DFT results

Task: estimate the PET-OMat-S (machine-learned potential) result for Mg2Ge2PSbAs2 (space group C2).
Answer: polycrystalline transverse sound velocity 2.473 km s⁻¹ and Debye temperature Θ$_D$ from the average sound velocity 276.2 K

Q: What does SG4 give for the (10-10) face of Co$_3$IrNb$_2$ (space group P6$_3$/mmc) (12.3 Å slab) (remark: doubtful: it includes the strain energy of another functional's geometry)?
A: The surface energy σ is 2.87 J m-2.

When bulk CuSe2 (Pa-3) is measured, the band gap is 0 eV (a metal, no gap).
Task: estimate the DFT-PBEsol result for the (11-20) face of CuSe$_2$ (copper diselenide) (space group P6$_3$/mmc) (9.5 Å slab).
Answer: computed bandgap energy 0.00 eV

Task: estimate the PET-MAD-S 1.6 (machine-learned potential) result for Ga$_4$Pd$_4$La$_3$ (space group Immm) (remark: doubtful: it relaxed to a cell whose proportions differ from the given one's by over 8%).
Answer: formation energy -0.88 eV per atom

Task: estimate the DFT-r2SCAN result for Si substituting for Ga (site 2 of 3) in Sr2Au3Ga4Sb (space group C222) (1 in 12).
Answer: density of states N(E) averaged over approximately E$_F$ ± 0.4 eV 0.341 states/eV per atom

Task: estimate the BLYP+D3 result for SnAg$_2$Ba$_2$ (space group C2/c) (remark: doubtful: it includes the strain energy of another functional's geometry).
Answer: formation energy -0.54 eV per atom

Experiment gives undoped MgSe (zinc blende, F-43m) a band gap of 4.05 eV (300 K).
Task: estimate the optB88-vdW result for an arsenic atom occupying a selenium lattice site in MgSe (magnesium selenide) (space group P4$_2$/mnm) (1 of 16 replaced).
Answer: computed widest DOS gap near the Fermi level E$_F$ 1.673 eV and computed HOMO-LUMO energy gap ΔE$_{HL}$ 0.426 eV

Task: estimate the r2SCAN+D3(BJ)-ATM result for trigonal HfTa2Te8Zr (space group P-3m1).
Answer: density of states N(E) averaged over approximately E$_F$ ± 0.4 eV 0.432 states/eV per atom

Q: What does DFT-HSE06 give for a cadmium atom occupying an aluminum lattice site in ordered Hf$_3$In$_{0.5}$Al$_{0.5}$ (space group P4/mmm) (1 of 4 replaced)?
A: The density of states N(E) averaged over approximately E$_F$ ± 0.4 eV is 0.671 states/eV per atom.

Task: estimate the r2SCAN+rVV10 result for a two-dimensional (2D) nanosheet of CoCl$_3$ (cobalt trichloride) (space group R-3) (2L).
Answer: EA 5.42 eV

Task: estimate the HSE06+D3(BJ) result for a neutral chlorine vacancy defect in RhAg$_2$Cl$_6$ (space group R-3) (pure-element reservoirs, 36-atom supercell) (remark: doubtful: it includes the strain energy of another functional's geometry).
Answer: E$_f$ 0.69 eV

Task: estimate the DFT-HSE06 result for Ti substituting for Nb in Nb2Pd (space group Fmmm) (1 in 18).
Answer: energy of substitution 0.02 eV

Q: What does DFT-r2SCAN give for an iridium atom occupying an indium lattice site in In$_2$Si$_2$O$_7$ (indium pyrosilicate) (space group Fd-3m) (1 of 8 replaced)?
A: The energy of substitution is 4.01 eV.

Q: What does HSEsol give for the (100) face of ZnGdAsO (space group P4/nmm) (7.9 Å slab)?
A: The ionization potential (IP) is 4.05 eV.

Q: What does PET-MAD-S 1.6 (machine-learned potential) give for a neutral As vacancy (next to 2 Ga and 2 In) in InGa3NAs3 (space group Pm) (32-atom cell, from the pure elements)?
A: The E$_f$ is 1.25 eV.

Q: What does DFT-r2SCAN give for the (101) face of scheelite zirconium orthogermanate (8.8 Å slab)?
A: The computed lowest direct bandgap is 3.938 eV.

In the lab, Cu3Cr4LaO12 (Im-3) shows an ordered moment of 1.6 μB (for Cr, 5 K, neutron powder diffraction).
Task: estimate the DFT-HSE06 result for Cu$_3$Cr$_4$LaO$_{12}$ (space group Im-3) (remark: doubtful).
Answer: maximum local spin moment 2.318 Bohr magnetons

Q: What does DFT-PBEsol give for the (11-20) face of AlNb$_4$C$_2$P (space group P-6m2) (7.9 Å slab)?
A: The surface energy σ is 2.81 J m-2.

Task: estimate the MS-PBEl result for Cu$_4$Au$_5$Mg (space group P4/mmm).
Answer: density of states N(E) averaged over approximately E$_F$ ± 0.2 eV 0.311 states/eV per atom

Q: What does DFT (LDA) give for the (11-20) face of Zr$_2$Se (space group P6$_3$/mmc) (6.9 Å slab)?
A: The density of states N(E) averaged over approximately E$_F$ ± 0.2 eV is 1.015 states/eV per atom.

Q: What does DFT-r2SCAN give for the (100) face of Mn$_4$HfAs$_2$ (space group P4$_2$/mnm) (10.4 Å slab) (remark: doubtful: it includes the strain energy of another functional's geometry)?
A: The surface energy σ is 0.89 J m-2.

Q: What does SevenNet-0 (machine-learned potential) give for Cu$_3$NiCo$_2$ (space group P3m1) (remark: without LO-TO splitting)?
A: The highest Γ-point phonon frequency is 235 1/cm.

Q: What does DFT-HSE06 give for a (110)-oriented film of Cu$_2$La (about 13 Å thick, with germanium in place of the outermost copper)?
A: The E$_{vac}$ − E$_F$ is 3.65 eV.

Task: estimate the DFT-HSE06 result for Al$_7$Co$_2$Fe$_2$ (space group C2/m).
Answer: computed bandgap energy 0.00 eV

Q: What does mTASK give for I substituting for Se in RbCrSe2 (space group P-3m1) (1 in 18)?
A: The net spin magnetization integrated over the cell is 28 Bohr magnetons and the maximum local spin moment is 3.777 Bohr magnetons.

Q: What does EAM (force field) give for NiPt$_2$Fe$_3$ (space group P4/mmm)?
A: The volume per atom is 12.2 A^3/atom.

Q: What does optPBE-vdW give for In$_2$Ag$_2$Ba (space group Cmme)?
A: The density of states N(E) averaged over approximately E$_F$ ± 0.4 eV is 0.618 states/eV per atom.

Q: What does rMS-RPBEl give for ScTaO4 (space group Pmn21)?
A: The computed bandgap energy is 4.46 eV.

Task: estimate the DFT-HSE06 result for InTi$_6$Sb$_2$ (space group P-62m).
Answer: density of states N(E) averaged over approximately E$_F$ ± 0.4 eV 0.413 states/eV per atom

Experiment gives PtNbGe (Pnma) a band gap of 0 eV (metallic, no gap).
Task: estimate the MS-PBEl result for PtNbGe (space group P-6m2).
Answer: computed bandgap energy 0.00 eV

Task: estimate the DFT-r2SCAN result for a neutral La vacancy in MgLaNi2Si2 (space group P-3m1) (24-atom cell).
Answer: average displacement of first-nearest-neighbor atoms away from the defect site 0.003 Å and largest displacement magnitude among host-lattice atoms 0.090 Å

Q: What does r2SCAN+SOC give for the (101) surface of Mg5Pt3 (space group I4/mcm) (4.7 Å film)?
A: The E$_{vac}$ − E$_F$ is 3.72 eV.